Computed values

- tetragonal Al2AsSb (space group I-42d, no. 122), +2.4% biaxial strain in the (001) plane, other dimensions held: mTASK calculated band gap Eg 2.34 eV
- cubic CuBC4N4 (space group P-43m, no. 215), +2.4% biaxial strain in the (111) plane: HSE06 calculated band gap Eg 4.76 eV
- rhombohedral Sc2SbAsO6 (space group R3m, no. 160), +1.6% biaxial strain in the (10-10) plane, other dimensions held: HSE06 calculated band gap Eg 5.15 eV
- rhombohedral B4N2PAs (space group R3m, no. 160), -1.5% uniaxial strain along [0001], other dimensions held: GFN1-xTB (tight binding) calculated band gap Eg 0.45 eV
- orthorhombic AlPO4 (space group Cmmm, no. 65): LAK calculated band gap Eg 4.24 eV; vs lab value: AlPO4 (phase not stated): optical gap 8.1 eV
- monoclinic YAgS2 (space group P2/m, no. 10): HISS calculated band gap Eg 3.47 eV
- Li5NBr2 (space group Immm), +1.12% shear strain between [010] and [100]: B1WC calculated band gap Eg 3.29 eV
- tetragonal CuInTe2 (space group I-42d, no. 122), +1.8% shear strain between [110] and [001]: HSE06 calculated band gap Eg 1.00 eV; vs lab value: unstrained CuInTe2 (chalcopyrite, I-42d): band gap 0.98 eV
- trigonal Cd2PbS2Te (space group P3m1, no. 156), on the lattice of Cd2HgS2Te: HSE06 calculated band gap Eg 1.37 eV
- hexagonal FeSi (space group P6/mmm, no. 191), on the lattice of FeGe: HSE06 calculated band gap Eg 0.00 eV; vs lab value: unstrained FeSi (P213): band gap 0.06 eV (electrical transport)
- TiMoSi2 (space group C2/m), on the lattice of TiNbSi2: optB86b-vdW calculated band gap Eg 0.00 eV
- tetragonal AgAuCdSiS4 (space group I-4, no. 82): HSE06 calculated band gap Eg 1.65 eV
- CaMgAu2Zn (space group F222): BEEF-vdW calculated band gap Eg 0.00 eV
- rhombohedral ZrP (space group R3m, no. 160): AM05 calculated band gap Eg 0.00 eV
- monoclinic PNO (space group Cc, no. 9), +3% biaxial strain in the (001) plane, other dimensions held: revTPSS calculated band gap Eg 5.24 eV
- InN, +4.5% shear strain between [1-100] and [0001]: rev-vdW-DF2 calculated band gap Eg 0.00 eV; vs lab value: unstrained InN (P63mc): band gap 0.7 eV (approximate)
- YAgTeSe (space group Cmm2): WC calculated band gap Eg 0.58 eV
- tetragonal Sc2Ag3 (space group I4/mmm, no. 139), at 7.5 GPa: HSE06 calculated band gap Eg 0.00 eV
- hexagonal LaNi2Ag3 (space group P6/mmm, no. 191): PBEsol calculated band gap Eg 0.00 eV
- orthorhombic K2PtP2 (space group Cmcm, no. 63): B1WC calculated band gap Eg 1.66 eV
- monoclinic Ba2CuNiO4 (space group C2/m, no. 12), -3% biaxial strain in the (001) plane: GW (G₀W₀@r2SCAN) calculated band gap Eg 2.02 eV
- tetragonal Ti2Nb2Ru (space group I4/mmm, no. 139): HSE06 calculated band gap Eg 0.00 eV
- tetragonal Sn5C3Ge2 (space group I-4m2, no. 119): HISS calculated band gap Eg 0.00 eV
- trigonal Sc2AlN3 (space group P-3m1, no. 164), +0.8% biaxial strain in the (0001) plane: sX-LDA calculated band gap Eg 1.20 eV
- tetragonal GaAl4N5 (space group I4/m, no. 87): GW (G₀W₀@r2SCAN) calculated band gap Eg 5.17 eV
- hexagonal BaSi2 (space group P6/mmm, no. 191), +0.5% uniaxial strain along [11-20]: PBEsol+SOC calculated band gap Eg 0.00 eV; vs lab value: unstrained BaSi2 (Pnma): band gap 1.24 eV (diffuse reflectance)
- tetragonal K2CaCdSb2 (space group P-4m2, no. 115): HSEsol calculated band gap Eg 1.24 eV
- beta-NiMn, +4.5% uniaxial strain along [111]: HISS calculated band gap Eg 0.00 eV; vs lab value: unstrained NiMn (L1_0, P4/mmm): band gap 0 eV (a metal, no gap)
- monoclinic As4S5 (space group P2_1, no. 4), on the lattice of P4S5: DD-RSH-CAM calculated band gap Eg 2.57 eV
- Sr2ZnAlIn2 (space group P1): HSE06 calculated band gap Eg 0.00 eV
- triclinic I8BrCl3 (space group P1, no. 1): optB86b-vdW calculated band gap Eg 1.06 eV
- trigonal Be3Hg3S4Se2 (space group P3m1, no. 156): B3PW91 calculated band gap Eg 0.89 eV